DFT results

Compound; Symmetry; Theory; Elastic constant C33 [GPa]; Elastic constant C44 [GPa]; Elastic constant C66 [GPa]; experiment
europium hexaboride (EuB₆); Pm3̄m; HSE06+D3; 471; 77.3; 77.3; C44 60 GPa (single crystal, 200 K, ultrasonic)
antifluorite beryllium carbide; -; r²SCANh; 616; 216; 216; -
infinite-layer LaNiO₂; -; r²SCAN+D3; 265; 49.7; 91.1; -
half-Heusler niobium iron antimonide; -; MS2; 346; 73.6; 73.6; -
antigorite m = 17 (Mg₄₈Si₃₄O₈₅(OH)₆₂); -; B3LYP; 198; 68.0; 16.5; -
rhombohedral bismuth telluride; -; vdW-DF3-opt2; 34.8; 24.7; 24.8; C33 47.7 GPa (280 K, ultrasound), C44 27.4 GPa (at room temperature, on a single crystal), C66 23.35 GPa (single crystal, 300 K, sound velocity)
B1 quicklime; -; r²SCAN0; 242; 83.0; 83.0; C44 81 GPa (single crystal, single-crystal ultrasonics)
YIG garnet; -; PBE+D3; 241; 66.8; 66.8; C44 76.6 GPa (298 K, ultrasonic velocities)
geikielite (magnesium titanate); R3̄; PBE0; 287; 83.8; 102; -
zinc-blende gallium arsenide; -; HSEsol; 124; 63.0; 63.0; C44 59.4 GPa (zincblende, single crystal, pure)
alpha-bismuth(III) selenide; -; MS2; 16.2; 8.7; 26.6; -
chalcopyrite zinc silicon phosphide; -; vdW-DF2; 117; 65.9; 62.3; -